Simulation summary

MnCo2InN (space group P4/mmm) | r²SCAN | density of states N(E) averaged over approximately E<sub>F</sub> ± 0.2 eV: 0.455 states/eV per atom | spin polarization P close to the Fermi level: -54.54 % | largest local spin magnetic moment μ<sub>spin</sub>: 3.331 μ_B
ZnPt<sub>4</sub>Ni<sub>2</sub>Pd<sub>2</sub> (space group Imm2) | r²SCAN+rVV10 | density of states N(E) averaged over approximately E<sub>F</sub> ± 0.2 eV: 0.689 states/eV per atom | spin polarization P close to the Fermi level: -29.61 % | largest local spin magnetic moment μ<sub>spin</sub>: 1.031 μ_B
SrSiS<sub>3</sub> (space group Pm-3m) | SCAN | density of states N(E) averaged over approximately E<sub>F</sub> ± 0.2 eV: 0.379 states/eV per atom
Fe<sub>3</sub>Se<sub>4</sub> (space group C2/m) | PBEsol | density of states N(E) averaged over approximately E<sub>F</sub> ± 0.2 eV: 0.894 states/eV per atom | spin polarization P close to the Fermi level: -20.46 % | largest local spin magnetic moment μ<sub>spin</sub>: 1.169 μ_B [experiment: ordered moment 2.89 μB (monoclinic Cr3S4 type, powder, for Fe, 4.2 K, neutron diffraction)]
TaPt2Pd (space group Pmmn) | PBEsol | density of states N(E) averaged over approximately E<sub>F</sub> ± 0.2 eV: 0.430 states/eV per atom
D03 Fe<sub>3</sub>Ge | LDA+SOC | density of states N(E) averaged over approximately E<sub>F</sub> ± 0.2 eV: 0.924 states/eV per atom | largest local spin magnetic moment μ<sub>spin</sub>: 2.436 μ_B | highest atom-resolved orbital moment m<sub>L</sub> in absolute value: 0.053 μ_B [experiment: Fe3Ge (Pm-3m): ordered moment 2.2 μB (for Fe, by magnetisation measurements)]
TiCo<sub>5</sub> (space group F-43m) | PBEsol (remark: doubtful) | density of states N(E) averaged over approximately E<sub>F</sub> ± 0.2 eV: 1.226 states/eV per atom | spin polarization P close to the Fermi level: -65.78 % | shear modulus (VRH average): 98.21 GPa | Young's modulus (Voigt–Reuss–Hill average): 254.9 GPa | second-order elastic constant C<sub>11</sub>: 318.2 GPa | second-order elastic constant C<sub>12</sub>: 155.8 GPa
PbWS<sub>2</sub>Se<sub>2</sub> (space group P-3m1), on the lattice of SnWS2Se2 | vdW-DF3-opt1 | density of states N(E) averaged over approximately E<sub>F</sub> ± 0.2 eV: 0.391 states/eV per atom
MgErCu<sub>2</sub> (space group Fm-3m) | PBEsol (remark: not the ground state; doubtful) | density of states N(E) averaged over approximately E<sub>F</sub> ± 0.2 eV: 2.681 states/eV per atom | Fermi-surface average of v<sub>F</sub>: 1.416 10⁵ m/s
NbWPtCu (space group Pmm2), at 16 GPa | HSE06 | density of states N(E) averaged over approximately E<sub>F</sub> ± 0.2 eV: 0.491 states/eV per atom | Fermi-surface average of v<sub>F</sub>: 5.293 10⁵ m/s
Sr<sub>4</sub>Au<sub>3</sub>Sb (space group I4/mmm), +2% biaxial strain in the (001) plane, other dimensions held | mTASK | density of states N(E) averaged over approximately E<sub>F</sub> ± 0.2 eV: 0.455 states/eV per atom
SrPdGa (space group P-62m) | LDA | density of states N(E) averaged over approximately E<sub>F</sub> ± 0.2 eV: 0.545 states/eV per atom